Simulation summary

We ran PBEsol on rock salt SrO in #225 and found that its aggregate compressional wave velocity VP is 5.829 km/s, its polycrystalline transverse sound velocity is 3.416 km/s and its Debye temperature from elastic constants is 440.2 K. As measured, it has a longitudinal speed of sound of 5.771 km/s (rock salt, single crystal, 298 K, Hill average from single-crystal constants, ultrasonic pulse), a transverse speed of sound of 3.43 km/s (rock salt, single crystal, 300 K, Hill average from single-crystal constants, ultrasonic pulse) and a Debye temperature of 446 K (rock salt, calorimetric, from very high temperature heat capacity). We ran PET-OMAD-S (machine-learned potential) on Heusler ScNi2Sn in Fm-3m and found that its average volume per atom is 14.7 Å^3/atom. As measured, it has a volume of 15.10 Å³/atom (diffraction). When Al3GaSb2As2 in #115 is calculated with PBEsol, the formation energy from the elements is -0.24 eV/atom. We ran PBEsol on B2 IrAl in Pm-3m and found that its electron-phonon coupling constant λ is 0.102 and its electronic MFP λe (T = 300 K) is 111.5 nm. When ordered Ti0.5Hf0.5C in #123 is calculated with revTPSS, the formation energy from the elements is -1.01 eV/atom. When ZnHg2Te3 in #156 is calculated with PBEsol, the Hill-averaged shear modulus GH is 16.14 GPa, the Hill Young's modulus EH is 43.13 GPa, the elastic stiffness coefficient c11 is 68.01 GPa, the elastic stiffness coefficient c12 is 32.35 GPa, the elastic stiffness coefficient c13 is 29.28 GPa and the elastic stiffness coefficient c33 is 76.78 GPa. We ran PET-OMat-S (machine-learned potential) on LaCo2B2 in I4/mmm and found that its formation energy from the elements is -0.48 eV/atom. When Rb2PdC2 in P-3m1 is calculated with PET-OMAD-S (machine-learned potential), the average volume per atom is 25.8 Å^3/atom. When Rb2PdC2 (P-3m1) is measured, the volume is 26.30 Å³/atom (diffraction). We ran revPBE+SOC on Al5RhW2 in #123 and found that its mean density of states in a window of roughly ±0.2 eV centred on EF is 0.659 states/eV per atom. When akimotoite (MgSiO3) (external pressure of 6 GPa) is calculated with PBEsol, the B0 is 229 GPa. When MgSiO3 (ilmenite, R-3) at ambient pressure is measured, the bulk modulus is 212 GPa (300 K). We ran PBEsol on Zr2Ni in I4/mcm and found that its average volume per atom is 17.7 Å^3/atom. Measurements on Zr2Ni (I4/mcm) find a volume of 18.47 Å³/atom (diffraction). We ran PBEsol on Li in Im-3m (-4.5% biaxial strain in the (001) plane) and found that its basal-plane ρe-ph at 300 K is 10.87 uOhm cm, its c-axis ρe-ph at 300 K is 10.21 uOhm cm, its electron-phonon coupling constant λ is 0.438 and its electronic MFP λe (T = 300 K) is 10.79 nm. As measured, unstrained Li (Im-3m) has a resistivity of 8.55 μΩ cm (DC). As measured, unstrained Li (bcc, Im-3m) has a resistivity of 9.3 μΩ cm (295 K). As measured, unstrained Li (phase not stated) has an electron–phonon coupling constant of 0.25 (point-contact (transport-like) lambda, free-electron model, point-contact spectroscopy). When calcite-type InBO3 is calculated with PET-OMAD-S (machine-learned potential), the B0 is 161 GPa. As measured, InBO3 (R-3c) has a bulk modulus of 158 GPa (synchrotron powder XRD in a diamond anvil cell at room temperature). When WNbGe4 in #123 is calculated with r2SCAN, the mean density of states in a window of roughly ±0.2 eV centred on EF is 0.283 states/eV per atom, the free-carrier plasma energy averaged over all directions is 3.942 eV, the intraband plasma frequency ωp (E ∥ ab) is 4.458 eV, the c-axis Drude plasma frequency is 2.621 eV, the ⟨ρλ⟩ (orientational average) is 19.94 10⁻¹⁶ Ω m² and the basal-plane resistivity scaling figure of merit (ρ0λ) is 15.66 10⁻¹⁶ Ω m². We ran PBE+D3 on zinc-blende AlAs in F-43m (-0.8% biaxial strain in the (111) plane) and found that its average volume per atom is 22.9 Å^3/atom. In the lab, unstrained AlAs (F-43m) shows a volume of 22.67 Å³/atom (diffraction). We ran PBEsol on In2Zn3 in #166 and found that its mass density is 7.082 g cm⁻³, its ⟨dNN⟩ is 2.674 Å, its a-axis lattice constant is 4.185 Å, its lattice constant c is 19.74 Å and its first-shell ⟨d⟩ at the Zn site is 2.905 Å.